Simulation summary

DFT (PBEsol) run on NaAu7O4 (space group C2/m) finished: hole eff. mass (directional harmonic avg.) = 0.341 m_0
DFT (PBE) run on HfMoN2 (space group P-3m1), +2% isotropic strain within the (11-20) plane (remark: doubtful) finished: Fermi velocity averaged over the Fermi surface = 3.217 10⁵ m/s
DFT (PBEsol) run on LiRuN (space group P63mc) finished: lattice parameter along the a axis = 3.162 Å, c lattice constant = 8.569 Å, density = 5.462 g/cc, mean nearest-neighbour distance = 2.055 Å, distance from lithium to the closest atom in its first coordination shell = 2.400 Å, maximum first-shell bond length around lithium = 2.400 Å
DFT (PBEsol) run on Rb3TiF7 (space group P4/mbm) finished: mean atomic volume = 17.4 Å³ per atom; vs measured: volume 18.28 Å³/atom (diffraction)
DFT (r2SCAN) run on Li2AgBi (space group F-43m), +1% uniaxial strain along [001] finished: density = 7.041 g/cc, mean nearest-neighbour distance = 2.937 Å, distance from silver to the closest atom in its first coordination shell = 2.937 Å, maximum first-shell bond length around silver = 2.937 Å, average lateral strain = -0.460 %
DFT (PBEsol) run on InBP2 (space group P-4m2) finished: elastic stiffness constant C44 = 69.91 GPa, Poisson's ratio (Voigt–Reuss–Hill average) = 0.267, theoretical Vickers hardness (Hv, empirical model) = 8.408 GPa, polycrystalline longitudinal elastic wave velocity vl = 6.276 km s⁻¹, transverse wave speed cT in a polycrystalline solid = 3.540 km s⁻¹, Debye temperature from elastic wave velocities = 451.4 K
DFT (PBE) run on Rb2PtS2 (space group Immm), -3.6% uniaxial strain along [100], other dimensions held finished: electron effective mass = 0.70 m_0
MACE-MPA-0 (machine-learned potential) run on W2Nb2GeSi7 (space group Pm) finished: formation energy per atom = -0.38 eV/atom
LAK run on GeSi8C (space group Imm2), applied [010]–[100] shear of +1.12% finished: calculated minimum direct band gap = 0.177 eV
WC run on CuO (space group Fm-3m), at 16 GPa finished: density of states at the Fermi energy = 0.661 states/eV per atom, Fermi velocity averaged over the Fermi surface = 5.004 10⁵ m/s
DFT (LDA) run on CdZnSSe (space group P3m1), -3.6% uniaxial strain along [0001], other dimensions held finished: σ_uniaxial (tensile > 0) = -4.632 GPa
DFT (PBE) run on PtPd (space group I41/amd), applied [001]–[110] shear of +2.4% finished: mean nearest-neighbour distance = 2.762 Å, distance from platinum to the closest atom in its first coordination shell = 2.760 Å, maximum first-shell bond length around platinum = 2.812 Å